First-principles data

When ordered W0.5Mo0.5S0.5Se1.5 (No. 156) (-2.25% biaxial strain parallel to (0001), zero out-of-plane strain) is calculated with GFN1-xTB (tight binding), the hole mass (harmonic mean over directions) is 0.877 m_e, the energy relative to the unstrained cell is 11.50 meV/atom and the mean in-plane stress, positive in tension is -4.572 GPa.

We ran WC on Ba2ZrTiO6 (Fm-3m) and found that its calculated band gap is 2.39 eV. As measured, Ba2ZrTiO6 (alloy, Pm-3m) has a band gap of 3.3 eV (diffuse reflectance).

When wurtzite CdTe is calculated with PBE+D3(BJ), the calculated smallest direct gap is 0.723 eV. In experiments on CdTe (P63mc), the band gap is 1.47 eV (film, UV-Vis absorption).

When HfIn (No. 221) is calculated with CHGNet 0.3.0 (machine-learned potential) (remark: without LO-TO splitting), the highest zone-center phonon is 117 cm⁻¹.

We ran PET-OMat-S (machine-learned potential) on Co3Pt2Si10 (I4/mmm) and found that its volume is 14.1 Å³ per atom.

When In3GaN3As (No. 156) ((11-20)-plane biaxial strain: +1%) is calculated with GFN1-xTB (tight binding), the volume is 18.1 Å³ per atom.

When W4MoN5 (Amm2) (+2% uniaxial strain along [010], other dimensions held) is calculated with DFT (PBEsol), the calculated band gap is 0.00 eV.

When Hf3Nb2Cr3N8 (No. 6) is calculated with hybrid DFT (HSE06), the calculated band gap is 0.00 eV.

When rock-salt BiSe (at 3 gigapascals) is calculated with rSCAN, the density of states within about 0.2 eV of the Fermi level is 0.720 states/eV per atom and the mean Fermi velocity is 10.44 10⁵ m/s.

When ordered Zr0.25Ti0.75O2 (No. 21) is calculated with GFN1-xTB (tight binding), the volume is 10.8 Å³ per atom.

We ran DFT (r2SCAN) on Cu2CoSiTe4 (No. 121) (remark: not the ground state) and found that its density of states within about 0.2 eV of the Fermi level is 0.212 states/eV per atom, its spin polarisation near the Fermi level is -34.66 % and its largest spin moment on one atom is 2.203 μB.

We ran DFT (r2SCAN) on ordered InTe0.5Se0.25S0.25 (No. 156) and found that its hole mass (harmonic mean over directions) is 0.172 m_e.

We ran DFT (r2SCAN) on TaWNi6 (No. 187) ((0001)-plane biaxial strain: -1.6%) and found that its volume is 11.6 Å³ per atom.

When Ca5As3H (P63/mcm) (+2% biaxial strain in the (0001) plane) is calculated with GLLB-SC, the electron effective mass is 1.05 electron masses.

When Sb2TiAlO6 (I4/m) (at 12 GPa) is calculated with DFT (LDA), the volume is 10.2 Å³ per atom.

We ran DFT (PBE) on bcc Cr (remark: doubtful) and found that its volume is 11.5 Å³ per atom. In the lab, it shows a volume of 11.99 Å³/atom (diffraction).

We ran HSE06@PBE on K4GeCS6 (No. 189) and found that its calculated smallest direct gap is 3.034 eV.

We ran DFT (PBEsol) on Hf2AgCd (No. 99) ((001)-plane biaxial strain: +1.5%) and found that its volume is 20.1 Å³ per atom.

We ran DFT (r2SCAN) on Re3B (No. 63) (at 20 gigapascals) and found that its density of states within about 0.2 eV of the Fermi level is 0.509 states/eV per atom.

We ran DFT (PBE) on NdCo9Si2 (No. 141) and found that its volume is 12.4 Å³ per atom.

When NbPI (P-6m2) is calculated with DFT (PBE), the calculated band gap is 0.00 eV.

When TlScTe2 (No. 123) is calculated with DFT (r2SCAN) (remark: doubtful: it includes the strain energy of another functional's geometry), the formation energy is -0.48 eV per atom.

We ran DFT (PBE) on MnCoPd3Cu3 (No. 115) and found that its largest spin moment on one atom is 3.895 μB.

When AlSc3O6 (No. 146) is calculated with DFT (PBE) (remark: doubtful), the electron effective mass is 2.67 electron masses.

When InGa2N3 (No. 36) (-1% axial strain in the [100] direction) is calculated with PET-OMAD-S (machine-learned potential), the volume is 12.6 Å³ per atom.

When Ba3SrNb2O9 (No. 194) ((0001)-plane biaxial strain: -0.75%) is calculated with DFT (PBE), the calculated band gap is 3.46 eV.

When LaYAl2O6 (No. 164) is calculated with MACE-MPA-0 (machine-learned potential), the shear modulus (Hill average) is 35.48 GPa, the Young's modulus (Hill average) is 98.57 GPa, the elastic constant C11 is 149.7 GPa, the elastic constant C12 is 137.7 GPa, the elastic constant C13 is 133.7 GPa and the elastic constant C33 is 268.8 GPa.

We ran PBEsol+D3 on CaCdZnS3 (No. 156) and found that its hole mass (harmonic mean over directions) is 0.643 m_e.

We ran DFT (PBEsol) on VTa2NbO8 (No. 35) ((001)-plane biaxial strain: +2%) and found that its magnetic moment is 0.25 μB per atom.

We ran DFT (r2SCAN) on Zr5C2N3 (No. 12) (+0.75% axial strain in the [100] direction) and found that its longest distance from Zr to its first shell of neighbours is 2.356 Å and its mean transverse strain is -0.154 %.

We ran DFT (PBEsol) on Pb2HfSnO6 (P4/mmm) and found that its electron effective mass is 0.28 electron masses.

We ran LAK on FePtSb (P-62m) and found that its density of states within about 0.2 eV of the Fermi level is 0.519 states/eV per atom, its spin polarisation near the Fermi level is -36.23 % and its largest spin moment on one atom is 3.081 μB.